Computed values

## (C₄H₁₄N₂)(ClO₄)₂ in No. 12
r²SCAN+D4 results
volume: 9.2 Å³ per atom
experiment: volume 9.68 Å³/atom (296 K, diffraction)

## Ba₂Mn₂BiSb₃ in No. 44
r²SCAN+rVV10 results
energy of formation: -0.80 eV per atom

## GdAl2Si2 in P-3m1
r2SCAN meta-GGA results
shear modulus: 44 GPa
Young's modulus: 113 GPa

## Rb₂NaLuBr₆ in No. 14
r²SCAN+rVV10 results
energy of formation: -2.03 eV per atom

## Zr₂FeNiSi₂ in No. 189
r2SCAN meta-GGA results
largest atomic moment: 2.64 μB
magnetisation: 0.00 T
size of the spin polarisation at Fermi level: 0.0 %
lead of parallel spins over the best other order: -12 meV per magnetic atom

## YBiV₂O₈ in No. 119
r2SCAN meta-GGA results
energy of formation: -2.70 eV per atom

## Rb₂KVCl₅ in No. 123
r²SCAN+rVV10 results
energy of formation: -2.12 eV per atom

## LaLu(BO₃)₂ in No. 148
r2SCAN meta-GGA results
volume: 12.5 Å³ per atom

## La2ScCu2 in P4/mbm
DFT (PBE) results
volume: 24.8 Å³ per atom

## CaBi₂Te₂S₂ in No. 166
r²SCAN with spin-orbit coupling results
inversion energy by r2SCAN (negative if inverted): 0.23 eV

## chalcopyrite copper indium sulfide in No. 122
r²SCANh results
theoretical least direct gap: 1.09 eV
density: 4.75 g/cm³
energy above competing phases: -68 meV/atom
experiment: band gap 1.53 eV (chalcopyrite, 300 K), density 4.78 g/cm³ (roquesite, calculated from cell, X-ray cell)

## zinc chloride in No. 162
HSE06 hybrid DFT results
theoretical band gap: 3.79 eV

## CdAl₂SnN₄ in No. 7
r2SCAN meta-GGA results
theoretical band gap: 1.78 eV

## Rb₂(OH)Br in No. 11
r²SCAN+rVV10 results
volume: 25.5 Å³ per atom

## NbAl4C4 in R3m, no spin
r2SCAN meta-GGA results
shear modulus: 110 GPa
Young's modulus: 278 GPa

## SiAsTe₃ in No. 10
HSE06 hybrid DFT results
theoretical least direct gap: 1.63 eV